Calculated properties

Within r²SCAN, Ni24Pt5 (#217) is found to have a volume of 11 A^3/atom.
Within r²SCAN, Zr3Co2 (Immm) is found to have a volume of 18 A^3/atom.
Measurements on BaSn(OH)6 (P21/c) find a volume of 10.34 Å³/atom (293 K, diffraction). Within r²SCAN, BaSn(OH)6 (#14) is found to have a volume of 10 A^3/atom.
La3Pd8Ag (#160) was studied in r²SCAN, where its volume equals 19 A^3/atom.
Within r²SCAN+rVV10, sulphotsumoite (Bi3Te2S) is found to have a volume of 32 A^3/atom.
BaSr2LaIn4 (#166) was studied in r²SCAN, where its volume equals 34 A^3/atom.
Cs2NaCo(CN)6 (#14) was studied in r²SCAN, where its volume equals 19 A^3/atom.
Cs2NaGdBr6 (Fm-3m) was studied in r²SCAN+rVV10, where its volume equals 36 A^3/atom.
V4Mn5Si (#123) was studied in r²SCAN, where its volume equals 13 A^3/atom.
Within r²SCAN, Mg6AuGa2 (#71) is found to have a volume of 22 A^3/atom.
Pd6ZnAl (#65) was studied in r²SCAN, where its volume equals 15 A^3/atom.
In experiments on SnO2 (P42/mnm), the volume is 11.92 Å³/atom (diffraction). Within r²SCAN, anatase-type SnO2 (I41/amd) is found to have a volume of 14 A^3/atom.
SrYPt2 (P4/mmm) was studied in r²SCAN, where its volume equals 23 A^3/atom.
Within r²SCAN, Sr3LaSi8 (#115) is found to have a volume of 23 A^3/atom.
Cs2CeHgCl6 (Pmmn) was studied in r²SCAN+rVV10, where its volume equals 39 A^3/atom.
HfTa5Mn6 (#65) was studied in r²SCAN, where its volume equals 14 A^3/atom.